DFT-PBE gives cubic perovskite barium metatitanate (under biaxial strain of +1.5% in the (110) plane) an energy relative to the unstrained cell of 6.166 meV/atom and a mean in-plane stress, positive in tension of 4.947 GPa. MACE-MPA-0 (machine-learned potential) predicts that SnReS<sub>3</sub>Se [P3m1] (remark: doubtful: it includes the strain energy of another functional's geometry) has an energy of formation of -0.09 eV per atom. HSEsol predicts that InTe (indium(II) telluride) [P6<sub>3</sub>/mmc] (cell parameters taken from InSe) has a calculated smallest direct gap of 1.746 eV. Experimentally, unstrained InTe (I4/mcm) has a band gap of 0.22 eV (polycrystal, optical absorption). DFT-PBE gives CdHgSSe [P3m1] a volume of 28.4 Å³ per atom. PET-OMat-S (machine-learned potential) predicts that Y<sub>2</sub>GeSnO<sub>7</sub> [Cm] (under biaxial strain of -1.5% in the (010) plane) has an energy relative to the unstrained cell of 3.435 meV/atom and a mean in-plane stress, positive in tension of -2.375 GPa. DFT (LDA) gives InBNAs [P3m1] an elastic constant C44 of 44.10 GPa, a Poisson's ratio (Hill average) of 0.267, a longitudinal speed of sound in a polycrystal of 5.990 km/s, a transverse speed of sound in a polycrystal of 3.375 km/s and an elastic Debye temperature of 458.6 K. DFT-PBEsol predicts that Cr3Si [Pm-3n] has a density of states within about 0.2 eV of the Fermi level of 0.685 states/eV per atom. DFT-PBE gives Ag<sub>5</sub>CuSn<sub>2</sub> [Immm] (under biaxial strain of +1.6% in the (010) plane) a lattice constant a of 3.671 Å, a lattice constant b of 4.253 Å, a lattice constant c of 20.87 Å, a density of 8.566 g/cm³, a mean distance to the nearest neighbour of 2.837 Å and a shortest distance from Sn to its first shell of neighbours of 3.038 Å.